Simulation summary

compound, space group, system, method, result, lab value
Zn2SnS3, Pnma, -, r2SCAN, total magnetic moment per atom 0.0 μB per atom, -
RaTa2O6, "P-31m, #162", -, r2SCAN, average volume per atom 16 Å³/atom, -
Ra3Mg2Hg, "P-3m1, #164", -, linear response in PBEsol, λep 0.36, -
BiThN, "P4/nmm, #129", -, r2SCAN, density 10.16 g cm⁻³; ΔE vs. competing phases 73 meV per atom; atomization energy per atom 5.70 eV atom⁻¹; D(EF) 0.20 per eV per atom, -
Cs2Ba2SnSe, "R-3m, #166", -, HSE06, calculated Eg 0.7 eV, -
PtPb, "P6_3/mmc, #194", -, r2SCAN+rVV10, formation enthalpy -0.3 eV atom⁻¹, formation enthalpy -69.39 kJ/mol (high-temperature direct synthesis calorimetry)
La2BC2, "I4/mmm, #139", -, PBE, wavenumber of the lowest optical phonon at the Γ point 96 cm⁻¹; maximum zone-center phonon frequency without the nonanalytic correction 1269 cm⁻¹, -
BaIr2Si2, "I4/mmm, #139", -, r2SCAN, "phonon-limited resistivity at room temperature along the most conductive direction (r2SCAN) 10.70 micro-ohm cm; r2SCAN electrical resistivity anisotropy ratio (max/min) 2.26; electrical resistivity due to phonon scattering at 77 K, calculated with Ziman's formula and the r2SCAN functional 2.72 micro-ohm cm; temperature coefficient of the phonon-limited resistivity at room temperature in r2SCAN 0.376 % per K; r2SCAN Drude scattering time τ at room temperature 25.3 fs; plasma energy ħω_p (r2SCAN) 3.37 eV", -
CsSnF3, Cc, -, r2SCAN+rVV10, formation enthalpy -2.7 eV atom⁻¹, -
V2ReTc, "Fm-3m, #225", -, r2SCAN, density 11.70 g cm⁻³; ΔE vs. competing phases 2 meV per atom; atomization energy per atom 6.23 eV atom⁻¹; D(EF) 0.40 per eV per atom, -
cotunnite-type strontium hydride, "Pnma, #62", -, the Bethe-Salpeter equation (on r2SCAN's bands), lowest singlet exciton binding energy from the Bethe–Salpeter equation 0.842 eV; E(first bright exciton) − E(S1) 0.000 meV; E(first non-dark singlet) − E(S1) 0.000 meV; total oscillator strength per unit volume of the lowest-energy bright exciton 7.39 per nm³; first bright exciton's oscillator strength in its most strongly absorbed polarisation 22.2 per nm³; energy of the lowest singlet exciton relative to the lowest triplet 242.7 meV, -
cubic antiperovskite Sr3BiN, -, -, r2SCAN's bands fitted to HSE06's (with spin-orbit coupling), HSE06+SOC band gap of the bands used 0.58 eV, -
Ba2Pd3Ag, "P6_3/mmc, #194", -, r2SCAN, total magnetic moment per atom 0.0 μB per atom, -
ZrGa2, "Imma, #74", -, r2SCAN, formation enthalpy -0.6 eV atom⁻¹, -
NiRhH2, "R-3m, #166", -, PBEsol, wavenumber of the lowest optical phonon at the Γ point 124 cm⁻¹; maximum zone-center phonon frequency without the nonanalytic correction 890 cm⁻¹; frequency of H vibrating in phase with its periodic images 589 cm⁻¹, -
Cs2CaBr4, "I4/mmm, #139", -, HSE06, calculated Eg 5.6 eV, -
KCoClF3, "P4bm, #100", -, r2SCAN+rVV10, position of the strongest Raman peak 385 cm⁻¹; Raman scattering efficiency of the strongest peak above 50 cm⁻¹ 617.6 10⁻⁹ per cm and steradian; differential Raman cross-section per unit volume summed over all non-LO lines above 50 cm⁻¹ 2258.0 10⁻⁹ per cm and steradian; Raman peak area ratio A_strongest/A_total for non-LO modes above 50 cm⁻¹ 27 %; maximum zone-center phonon frequency without the nonanalytic correction 586 cm⁻¹, -
BSBr, "Cc, #9", -, r2SCAN+D4, density 2.80 g cm⁻³; ΔE vs. competing phases 76 meV per atom, -
LiAsSe2, "Cc, #9", -, HSE06, calculated minimum direct band gap 1.51 eV; density 4.39 g cm⁻³, band gap 1.11 eV (powder)
KGe2SbTe4, C2/m, -, "r2SCAN, of the electrons alone", birefringence Δn 1.539; refractive index n 4.664, -
Cs3NaGe4, "Cmcm, #63", temperature: 300, r2SCAN, "four-phonon scattering fraction for heat-carrying modes at room temperature from the Boltzmann transport equation with r2SCAN 16 %; Λ50 at room temperature (phonon BTE, r2SCAN) 5.0 nm", -
YAlH6, "R-3m, #166", "temperature: 600, doping: 21", a constant relaxation time in r2SCAN with spin-orbit coupling, CRTA Seebeck coefficient α at an n-type doping level of 10²¹ cm⁻³ and 600 K -88 μV/K; thermoelectric power for 10²¹ holes/cm³ at 600 K assuming a constant relaxation time 164 μV/K, -
ZrRuSb, "P-62m, #189", ISPIN = 1, r2SCAN, density 9.11 g cm⁻³; atomization energy per atom 5.46 eV atom⁻¹; D(EF) 0.455 per eV per atom, -
La2Mg3Al, "P6_3/mmc, #194", -, r2SCAN, average volume per atom 26 Å³/atom, -